1. In6Al (space group C2/m): GGA-PBE near-Fermi-level density of states (DOS, window half-width ≈ 0.2 eV) 0.455 states/eV per atom
2. tetragonal MnCo₃ (space group No. 123): GGA-PBEsol near-Fermi-level density of states (DOS, window half-width ≈ 0.2 eV) 1.216 states/eV per atom, Fermi velocity averaged over the Fermi surface 2.011 10⁵ m/s, near-E_F spin polarization -24.77 %, largest atomic spin magnetic moment 2.837 μ_B; vs experiment: Co0.75Mn0.25 (alloy, Fm-3m): ordered moment = 0.6 μB (for Co, average moment)
3. orthorhombic PdSi (space group No. 59): r²SCAN+rVV10 near-Fermi-level density of states (DOS, window half-width ≈ 0.2 eV) 0.228 states/eV per atom, Fermi velocity averaged over the Fermi surface 7.694 10⁵ m/s
4. InAlTe3 (space group Cm), sheet, 2 layers: LDA near-Fermi-level density of states (DOS, window half-width ≈ 0.2 eV) 0.177 states/eV per atom
5. 1T-NiTe₂ (101̄0) surface (space group No. 164), 10.0 Å thick film: LDA near-Fermi-level density of states (DOS, window half-width ≈ 0.2 eV) 0.543 states/eV per atom
6. TiGeSi (space group C2/c), (001) surface, 4.3 Å film: GGA-PBEsol near-Fermi-level density of states (DOS, window half-width ≈ 0.2 eV) 0.790 states/eV per atom
7. cubic PbBi (001) surface (space group No. 225), 12.8 Å thick film: GGA-PBEsol (remark: doubtful) near-Fermi-level density of states (DOS, window half-width ≈ 0.2 eV) 0.598 states/eV per atom
8. tetragonal FeCoB₂ (100) surface (space group No. 119), 7.3 Å thick film: r²SCAN near-Fermi-level density of states (DOS, window half-width ≈ 0.2 eV) 0.500 states/eV per atom, near-E_F spin polarization -21.35 %, largest atomic spin magnetic moment 2.211 μ_B
9. Fe₂Co, (001) thin film, film thickness ~12 Å, {110}-oriented with respect to the parent cubic axes, Ru in place of the outermost Fe: GGA-PBE near-Fermi-level density of states (DOS, window half-width ≈ 0.2 eV) 1.422 states/eV per atom, near-E_F spin polarization -23.76 %, largest atomic spin magnetic moment 2.509 μ_B
10. Pt2Mo-type VNi₂ (010) surface, 8.8 Å thick film: GGA-PBE near-Fermi-level density of states (DOS, window half-width ≈ 0.2 eV) 1.259 states/eV per atom
11. trigonal TiSSe (space group No. 156), atomically thin sheet, 1 ML: GGA-PBEsol near-Fermi-level density of states (DOS, window half-width ≈ 0.2 eV) 0.269 states/eV per atom
12. orthorhombic AuCu₂Al (space group No. 47): revPBE near-Fermi-level density of states (DOS, window half-width ≈ 0.2 eV) 0.308 states/eV per atom, Fermi velocity averaged over the Fermi surface 9.494 10⁵ m/s
13. orthorhombic CoAuGeSi (100) surface (space group No. 31), 7.1 Å thick film: GGA-PBEsol near-Fermi-level density of states (DOS, window half-width ≈ 0.2 eV) 0.502 states/eV per atom
14. La2BiO2 (space group I4/mmm): r²SCAN (remark: doubtful) near-Fermi-level density of states (DOS, window half-width ≈ 0.2 eV) 0.154 states/eV per atom
15. tetragonal MoGeSi (110) surface (space group No. 107), 9.2 Å thick film: optB88-vdW near-Fermi-level density of states (DOS, window half-width ≈ 0.2 eV) 0.537 states/eV per atom
16. cubic Ta (111) surface (space group No. 229), 7.6 Å thick film: GGA-PBEsol near-Fermi-level density of states (DOS, window half-width ≈ 0.2 eV) 1.189 states/eV per atom
17. orthorhombic TiPd martensite (100) surface, 11.5 Å thick film: optB86b-vdW near-Fermi-level density of states (DOS, window half-width ≈ 0.2 eV) 1.487 states/eV per atom
18. orthorhombic CoAgIr (100) surface (space group No. 44), 6.7 Å thick film: GGA-PBE near-Fermi-level density of states (DOS, window half-width ≈ 0.2 eV) 1.231 states/eV per atom, largest atomic spin magnetic moment 2.111 μ_B
19. hexagonal Fe₃Sn (space group No. 194): GGA-PBE near-Fermi-level density of states (DOS, window half-width ≈ 0.2 eV) 0.647 states/eV per atom, near-E_F spin polarization -5.26 %, largest atomic spin magnetic moment 2.231 μ_B; vs experiment: ordered moment = 2.2 μB (for Fe, saturation magnetisation)
20. hexagonal WSiC₂ (112̄0) surface (space group No. 186), 7.7 Å thick film: GGA-PBE near-Fermi-level density of states (DOS, window half-width ≈ 0.2 eV) 0.297 states/eV per atom
21. 1T-TaSe₂ (space group No. 164), atomically thin sheet, 2L: rev-vdW-DF2 near-Fermi-level density of states (DOS, window half-width ≈ 0.2 eV) 0.535 states/eV per atom
22. tetragonal Co₂ZrSi₂ (space group No. 139): LDA near-Fermi-level density of states (DOS, window half-width ≈ 0.2 eV) 0.522 states/eV per atom
23. trigonal TlGaSeTe (space group No. 164), atomically thin sheet, 2L: PBE+D3 near-Fermi-level density of states (DOS, window half-width ≈ 0.2 eV) 0.112 states/eV per atom
24. orthorhombic Zr₂VCoH₆ (010) surface (space group No. 38), 3.6 Å thick film: GGA-PBE near-Fermi-level density of states (DOS, window half-width ≈ 0.2 eV) 0.479 states/eV per atom, near-E_F spin polarization -5.83 %, largest atomic spin magnetic moment 0.834 μ_B
25. L10 PdNi (110) surface (space group No. 123), 9.4 Å thick film: r²SCAN+rVV10 near-Fermi-level density of states (DOS, window half-width ≈ 0.2 eV) 1.148 states/eV per atom, near-E_F spin polarization -77.47 %, largest atomic spin magnetic moment 1.071 μ_B
26. monoclinic Ti₂Sn₂S₇Se (space group No. 8), atomically thin sheet, 1 ML: PBE+D3(BJ) near-Fermi-level density of states (DOS, window half-width ≈ 0.2 eV) 0.158 states/eV per atom
27. rhombohedral Si₂CGe (112̄0) surface (space group No. 160), 5.1 Å thick film: GGA-PBEsol near-Fermi-level density of states (DOS, window half-width ≈ 0.2 eV) 0.327 states/eV per atom
28. Ag (space group Fm-3m): PBE+D3 (remark: doubtful) near-Fermi-level density of states (DOS, window half-width ≈ 0.2 eV) 0.259 states/eV per atom
29. hexagonal LuThAl₆ (space group No. 187): r²SCAN+D3(BJ)-ATM near-Fermi-level density of states (DOS, window half-width ≈ 0.2 eV) 0.207 states/eV per atom
30. C40 TaSi2 (space group P6222), (0001) surface, 8.8 Å film: GGA-PBEsol near-Fermi-level density of states (DOS, window half-width ≈ 0.2 eV) 0.785 states/eV per atom
31. monoclinic InAl₆ (space group No. 12): GGA-PBE near-Fermi-level density of states (DOS, window half-width ≈ 0.2 eV) 0.397 states/eV per atom
32. monoclinic Cu₂NI (space group No. 5): GGA-PBEsol near-Fermi-level density of states (DOS, window half-width ≈ 0.2 eV) 0.688 states/eV per atom, Fermi velocity averaged over the Fermi surface 3.386 10⁵ m/s